| formula | symmetry | system | measured | theory | remark | result |
|---|---|---|---|---|---|---|
| orthorhombic LaMgIrIn3 | Cmcm | - | - | r²SCAN | - | volumetric mass density 8.14 g/cc; signed distance to the hull of all other phases (positive above) 37 meV atom⁻¹; E_coh per atom 3.84 eV per atom; density of states at the Fermi level 0.41 per eV per atom |
| monoclinic CoAl2CrO6 | Cm | - | - | GGA-PBE | - | formation enthalpy -2.16 eV per atom |
| phosphammite ((NH4)2HPO4) | - | - | volume = 8.52 Å³/atom (diffraction) | r2SCAN+rVV10 | - | mean atomic volume 8.1 Å3/atom |
| orthorhombic NbNiAs2 | Pnma | nonmagnetic calculation | - | r²SCAN | - | calculated E_g 0.00 eV |
| CuW3TeI5 | P-1 | - | - | r2SCAN+rVV10 | - | mean atomic volume 30.3 Å3/atom |
| rhombohedral ZrFe3CoP2 | R3m | - | - | r²SCAN | - | net spin moment 0.00 Bohr magnetons per atom |
| cubic barium fluoride | - | - | bulk modulus = 56.82 GPa (298 K, isothermal) | GGA-PBE | - | bulk modulus B 54 GPa |
| La7Ir3 | P63mc | - | - | r²SCAN | - | volumetric mass density 8.70 g/cc; signed distance to the hull of all other phases (positive above) -5 meV atom⁻¹; E_coh per atom 5.52 eV per atom; density of states at the Fermi level 1.05 per eV per atom |
| rhombohedral LiCaF3 | R-3c | - | - | GGA-PBE | - | volumetric mass density 2.45 g/cc; signed distance to the hull of all other phases (positive above) 57 meV atom⁻¹; E_coh per atom 4.87 eV per atom |
| monoclinic Ba2MnO2(CO3) | Pc | - | - | r²SCAN | - | mean atomic volume 14.8 Å3/atom |
| MnFe2CoB4 | Pm | - | - | GGA-PBE | - | volumetric mass density 6.97 g/cc; signed distance to the hull of all other phases (positive above) 18 meV atom⁻¹; E_coh per atom 5.86 eV per atom; density of states at the Fermi level 0.63 per eV per atom |
| CsHgAs | P63/mmc | - | - | r2SCAN+rVV10 | - | formation enthalpy -0.46 eV per atom |
| olivine lithium ferrophosphate | - | - | density = 3.44 g/cm³ | r2SCAN+U | - | volumetric mass density 3.61 g/cc; signed distance to the hull of all other phases (positive above) -15 meV atom⁻¹ |
| Li2SrH4 | Cmmm | - | - | G₀W₀@r2SCAN, before the exciton | - | one-shot GW bandgap before subtracting the exciton binding energy 3.08 eV |
| Ti2Ta | P-3m1 | - | - | GGA-PBE | - | net spin moment 0.00 Bohr magnetons per atom |
| orthorhombic BaTl3InPo3 | Fmm2 | - | - | r2SCAN+rVV10 | - | mean atomic volume 36.2 Å3/atom |
| orthorhombic Mn7PoO12 | Pmm2 | - | - | r²SCAN | - | net spin moment 1.45 Bohr magnetons per atom |
| HfZrNi4Si4 | P4/mmm | species: O2 | - | r²SCAN | - | energy released on O2 uptake 9.42 eV per molecule; O2 mass uptake (step 1) 5.2 % |
| orthorhombic Ac2MgVO6 | Pmna | - | - | r2SCAN+U | - | maximum on-site magnetic moment 0.76 μB; net magnetization 0.00 T; energetic preference for ferromagnetism over the lowest-lying alternative ordering -42 meV per magnetic atom |
| triclinic Cs2Ta(O2)F5 | P1 | - | - | r2SCAN+rVV10 | - | formation enthalpy -3.00 eV per atom |
| inverse spinel magnesium orthostannate | Imma | - | - | r²SCAN | - | calculated smallest direct gap 3.46 eV |
| ZrO2 | Pca21 | - | ZrO2 (baddeleyite, P21/c): size of the birefringence = 0.07 (single crystal, at 589 nm); ZrO2 (phase not stated): refractive index = 2.13 | r2SCAN, of the electrons alone | - | index of refraction 2.245; birefringence δ 0.068 |
| Rb2VO3 | C2/m | - | - | r2SCAN+U | - | mean atomic volume 19.6 Å3/atom |
| CsCl-type ScCo | - | - | volume = 15.55 Å³/atom (diffraction) | r²SCAN | - | mean atomic volume 15.4 Å3/atom |
| cubic Co7Al | Im-3m | - | - | r²SCAN | - | volumetric mass density 8.14 g/cc; signed distance to the hull of all other phases (positive above) 12 meV atom⁻¹; E_coh per atom 4.71 eV per atom; density of states at the Fermi level 0.67 per eV per atom |
| monoclinic KCoPO4·H2O | Pc | - | - | r2SCAN+U | - | maximum spin polarization of the current over all directions 0.0 %; largest altermagnetic band splitting 0.00 eV; average altermagnetic spin splitting 0.000 eV; energy of the lowest non-altermagnetic order relative to the lowest altermagnetic order -0.6 meV per magnetic atom |
| trigonal cuprous bromide | P3_121 | - | CuBr (F-43m): density = 5.1 g/cm³ | rev-vdW-DF2 | - | volumetric mass density 5.37 g/cc |
| orthorhombic Mn2Fe7Co8B2 | Cmmm | - | - | GGA-PBE | - | net spin moment 1.93 Bohr magnetons per atom |
| orthorhombic potassium osmate | Amm2 | - | - | r²SCAN | - | mean atomic volume 16.0 Å3/atom |
| TiCo2Zn | Fm-3m | - | - | GGA-PBE | - | rigidity modulus 92.7 GPa; Young's modulus 238 GPa |
| tetragonal Ba2Eu2Bi2O | I4/mmm | - | - | r2SCAN+rVV10 | the magnetic order is undecided | net spin moment 2.00 Bohr magnetons per atom |
| monoclinic LiFeO(AsO4) | P2/c | - | - | r2SCAN+U | - | formation enthalpy -1.48 eV per atom |